{"formula": "Nb2CN", "sg": "P-3m1", "case": "neutral B interstitial, 48-atom cell, from the pure elements", "xc": "GGA-PBEsol", "E_f [eV]": 2.3}
{"formula": "Mn6MgInC2", "sg": "Fm-3m", "xc": "GGA-PBEsol", "formation energy per atom [eV per atom]": 0.0}
{"formula": "TiAsCl", "sg": "P3m1", "xc": "r²SCAN+rVV10", "lowest Γ-point phonon frequency excluding acoustic modes (imaginary reported as negative) [cm⁻¹]": 131.6}
{"formula": "LaSe", "sg": "Immm", "xc": "WC", "mean density of states in a window of roughly ±0.4 eV centred on EF [states/eV per atom]": 0.583}
{"formula": "LaNbO4", "sg": "I41/a", "case": "(001) surface, 11.7 Å film", "xc": "r²SCAN", "electron affinity [eV]": 2.8}
{"formula": "rutile-type ZrO2 (100)", "case": "film 4.9 angstroms in thickness", "xc": "GGA-PBEsol", "computed minimum direct band gap [eV]": 4.421, "expt.": "bulk ZrO2 (monoclinic, P21/c): smallest direct gap = 5.3 eV (electron energy loss spectroscopy)"}
{"formula": "Heusler ScCu2In", "sg": "Fm-3m", "xc": "PET-MAD-S 1.6 (machine-learned potential)", "formation energy per atom [eV per atom]": -0.4}
{"formula": "PbCdSeTe", "sg": "R3m", "xc": "PET-OMAD-S (machine-learned potential)", "Hill shear modulus [GPa]": 21.26, "Young's modulus (Voigt–Reuss–Hill average) [GPa]": 55.87, "c11 [GPa]": 75.74, "c12 [GPa]": 35.09, "c13 [GPa]": 38.37, "c33 [GPa]": 74.72}